Calculated properties

## orthorhombic BaO6PbTi2 (space group #38), +2.4% uniaxial strain along [010], other dimensions held
HSE03 results
calculated lowest direct band-gap energy E_dir: 3.694 eV

## sulvanite-type copper niobium sulfide
evGW@r2SCAN results
remark: doubtful: the step to a band edge, which was taken from another method's bands, may not hold here
calculated lowest direct band-gap energy E_dir: 3.175 eV

## monoclinic CdLi2Te2 (space group #11)
PBE0 results
calculated lowest direct band-gap energy E_dir: 1.928 eV

## orthorhombic F14In2SbSc3 (space group #44), at 10 GPa
PBEsol results
calculated lowest direct band-gap energy E_dir: 3.567 eV

## monoclinic As3BiSe6 (space group #11)
LDA results
calculated lowest direct band-gap energy E_dir: 0.679 eV

## tetragonal Ba2N2Os (space group #139)
PBEsol results
remark: doubtful: the gap is so narrow that the bands may be crossed or inverted
calculated lowest direct band-gap energy E_dir: 0.064 eV

## MgCdZn4Se6 (space group P3m1)
PBE0-1/3 results
calculated lowest direct band-gap energy E_dir: 3.255 eV

## monoclinic vanadium tetrafluoride (space group #14), spins alternating (001) planes
LDA results
calculated lowest direct band-gap energy E_dir: 0.495 eV

## CH3SiNO (space group Pnma), at 4 GPa
GW (G0W0 from HSE06) results
calculated lowest direct band-gap energy E_dir: 8.916 eV

## trigonal Be3S4Te2Zn3 (space group #156), +1.5% biaxial strain in the (0001) plane
HLE17 results
calculated lowest direct band-gap energy E_dir: 2.212 eV

## CsLi3Ta4Se12 (space group Im-3)
HSE06 results
calculated lowest direct band-gap energy E_dir: 0.235 eV

## C18H10Cl2O2S2 (space group P-1), +1.5% uniaxial strain along [100]
mBEEF results
calculated lowest direct band-gap energy E_dir: 1.573 eV
experiment: unstrained C18H10Cl2O2S2 (P-1): optical gap = 2.08 eV (295 K, optical spectroscopy)

## Sc4P2SbAsO16 (space group Immm), +2.4% uniaxial strain along [010], other dimensions held
PBEsol results
calculated lowest direct band-gap energy E_dir: 0.902 eV

## ZrPt2S2Se4 (space group Cm)
HSE06+D3 results
calculated lowest direct band-gap energy E_dir: 1.550 eV

## orthorhombic Cu2GeO4Pb (space group #23)
HSE06 results
calculated lowest direct band-gap energy E_dir: 2.411 eV

## Mg2SnS4 (space group I-42m), +3.6% biaxial strain in the (100) plane, other dimensions held
B1WC results
calculated lowest direct band-gap energy E_dir: 3.506 eV
experiment: unstrained Mg2SnS4 (orthorhombic, Pnma): band gap = 2.05 eV (approximate)